With rev-vdW-DF2, we obtain for trigonal MnSnN₂ (space group P3m1, trigonal) (ε_biax = +1.5% in the (0001) plane) a lattice parameter a of 3.197 Å, a unit-cell parameter c of 6.819 Å, a density ρ of 5.548 g/cm^3, an average nearest-neighbor distance of 1.942 Å, a minimum first-shell coordination distance d_min of N of 1.837 Å and a longest N bond length in the first coordination shell of 1.892 Å.
Calculations on rhombohedral Zn₂SnGeO₆ (space group R3, rhombohedral) (ε_biax = -4.5% in the (0001) plane) with DFT-PBE yield a lattice parameter a of 4.987 Å, a unit-cell parameter c of 14.33 Å, a density ρ of 6.747 g/cm^3, an average nearest-neighbor distance of 1.931 Å, a minimum first-shell coordination distance d_min of Zn of 1.959 Å and a longest Zn bond length in the first coordination shell of 1.976 Å.
With DFT-PBEsol, we obtain for cubic ThFe₂ (space group Fd3̄m, cubic) (ferromagnetic order) a lattice parameter a of 7.245 Å, a density ρ of 12.01 g/cm^3 and an average nearest-neighbor distance of 2.709 Å.
Calculations on GeSi2O6 (space group C2) (+1% uniaxial strain along [010]) with DFT-PBE yield a lattice parameter a of 8.797 Å, a lattice constant b of 5.054 Å, a unit-cell parameter c of 5.568 Å, a density ρ of 3.016 g/cm^3, an average nearest-neighbor distance of 1.645 Å and a minimum first-shell coordination distance d_min of O of 1.628 Å.
With DFT-PBEsol, we obtain for hexagonal HfSiC₂ (space group P6₃mc, hexagonal) a lattice parameter a of 3.344 Å, a unit-cell parameter c of 10.72 Å, a density ρ of 7.378 g/cm^3, an average nearest-neighbor distance of 1.945 Å, a minimum first-shell coordination distance d_min of C of 1.853 Å and a longest C bond length in the first coordination shell of 2.227 Å.
With DFT-PBEsol, we obtain for trigonal MnCrAsCl (space group P3m1, trigonal) (under 4 GPa) a lattice parameter a of 3.511 Å, a unit-cell parameter c of 5.988 Å, a density ρ of 5.644 g/cm^3, an average nearest-neighbor distance of 2.473 Å and a mean distance d_avg of the 7 nearest atoms from the Cr site of 2.534 Å.
Calculations on KFeCl3 (space group Pnma) (+0.75% biaxial strain in the (010) plane) with DFT-PBEsol yield a lattice parameter a of 8.648 Å, a lattice constant b of 3.644 Å, a unit-cell parameter c of 14.29 Å, a density ρ of 2.968 g/cm^3, an average nearest-neighbor distance of 2.555 Å and a minimum first-shell coordination distance d_min of K of 3.132 Å. Experimentally, KFeCl3 (Pnma) has a = 8.712, b = 3.845, c = 14.15 Å (diffraction, on the paper's own axes).
Calculations on hexagonal AlBNP (space group P6̄m2, hexagonal) (ε_biax = -1.6% in the (0001) plane) with PBE+D3(BJ) yield a lattice parameter a of 3.110 Å, a unit-cell parameter c of 6.501 Å, a density ρ of 2.524 g/cm^3, an average nearest-neighbor distance of 1.796 Å, a minimum first-shell coordination distance d_min of P of 1.796 Å and a longest P bond length in the first coordination shell of 1.796 Å.